SCAN gives a substitutional gallium impurity at the germanium site in Pd₂GeSi (Pmn2₁, No. 31) (x_Ga = 25%) a near-Fermi-level density of states (DOS, window half-width ≈ 0.4 eV) of 0.267 states/eV per atom. rev-vdW-DF2 gives an ultrathin sheet of Sn₂Pb₂SeS₅ a ⟨d_NN⟩ of 2.656 Å, a thickness between the outermost atoms of 7.349 Å, a lattice constant a of 3.827 Å, a b of 6.619 Å, a mean interatomic distance between selenium and its 3 nearest neighbouring atoms of 2.757 Å and a mean interatomic distance between sulfur and its 3 nearest neighbouring atoms of 2.650 Å. DFT (PBE) gives a sheet of Ga2TeS (remark: doubtful) an ionisation energy of 5.56 eV. DFT (PBEsol) predicts that a neutral Pb vacancy (8-fold site) in Rh3Pb2Se2 (R-3m) (28-atom cell, from the pure elements) has an E_f of 2.48 eV. r2SCAN+D3(BJ) predicts that Bi₄I₃Br (Cm, No. 8) has a reciprocal of the direction-averaged inverse hole effective mass of 0.610 mₑ and an energy relative to the composition-weighted average of BiI and BiBr in their C2/m forms of 4.409 meV per atom. DFT (PBEsol) predicts that YInAsBr3 (Pmmm) has a density of 4.758 g cm⁻³, a ⟨d_NN⟩ of 2.761 Å, a mean interatomic distance between yttrium and its 6 nearest neighbouring atoms of 2.829 Å and a mean interatomic distance between indium and its 6 nearest neighbouring atoms of 2.829 Å. DFT (PBEsol) gives neutral zirconium on the hafnium site in Zr₃Hf (P6̄m2, No. 187) (simulation box of 36 atoms) a near-Fermi-level density of states (DOS, window half-width ≈ 0.4 eV) of 1.042 states/eV per atom. PW91 predicts that the antifluorite PbMg₂(111) surface (12.0 Å thick layer) has a near-Fermi-level density of states (DOS, window half-width ≈ 0.2 eV) of 0.079 states/eV per atom. DFT (PBE) gives a neutral Pt vacancy (site 1 of 6) in Pt8Ge3Si5 (Pm) (32-atom cell, from the pure elements) an E_f of 1.60 eV. MACE-MPA-0 (machine-learned potential) predicts that BaSr3Hg2Bi4 (Cm) has a transverse wave speed c_T in a polycrystalline solid of 1.139 km/s and a Debye temperature (elastic) of 113.6 K. DFT (PBEsol) gives an ultrathin sheet of BiSb₃Se₂TeS₃ (remark: doubtful) an EA of 4.61 eV. DFT (PBEsol) gives the (0001) surface of hexagonal Na3Bi (P63/mmc) (19.3 Å film) an EA of 2.81 eV. PET-OMat-S+D3(BJ) (machine-learned potential) gives an ultrathin sheet of ScSbSe₂Te (R3m, No. 160) (2-layer) a cleavage energy E_cl of 0.42 J/m². DFT (PBEsol) gives a substitutional silver impurity at the platinum site in PtIr (R3̄m, No. 166) (substitution level 1/16) a near-Fermi-level density of states (DOS, window half-width ≈ 0.4 eV) of 1.265 states/eV per atom. DFT (PBEsol) predicts that Ba₂SiGe₃ (Imm2, No. 44) has a formation energy from the elements of -0.51 eV per atom. When SnSSe (alloy, P-3m1) is measured, the band gap is 1.59 eV (nanostructure, diffuse reflectance). HSE06@PBE gives the SnSSe(110) surface (Imma, No. 74) (8.0 Å thick layer) a theoretical band gap of 1.50 eV. mBJ predicts that a substitutional bismuth impurity at the magnesium site in MgO (Fm3̄m, No. 225) (substitution level 1/16) (remark: doubtful) has a total magnetization of the cell of 1 μ_B. DFT (PBE) gives PtAg (P4/mmm, No. 123) a volume per atom of 16.6 Å³ per atom. MACE-MPA-0 (machine-learned potential) gives a substitutional nitrogen impurity at the carbon site (next to 1 Si and 3 Ti) in TiSiC₂ (P6₃mc, No. 186) (substitution level 1/16) a ΔE_sub of -3.10 eV. r2SCAN+D4 predicts that Sb₄S₃SeTe₂ (Pm, No. 6) (remark: doubtful: it includes the strain energy of another functional's geometry) has a formation energy from the elements of -0.20 eV per atom. DFT (PBEsol) predicts that the Zn₂CdMgS₄(112̄0) surface (P3m1, No. 156) (5.9 Å thick layer) has an EA of 3.59 eV. DFT (PBE) gives Zn₃MgCd₈Pt₂Pd₂ (Fmm2, No. 42) a volume per atom of 18.1 Å³ per atom. DFT-LDA predicts that the WGeSi(100) surface (I4mm, No. 107) (8.2 Å thick layer) has a near-Fermi-level density of states (DOS, window half-width ≈ 0.2 eV) of 0.562 states/eV per atom. r2SCAN meta-GGA gives a substitutional silicon impurity at the arsenic site in Th₄AsP₃ (Im3̄m, No. 229) (substitution level 1/4) a lattice constant a of 7.161 Å, an average bond length at the dopant site (8 nearest neighbors) of 3.072 Å and a relative change in volume per atom of -0.042 %.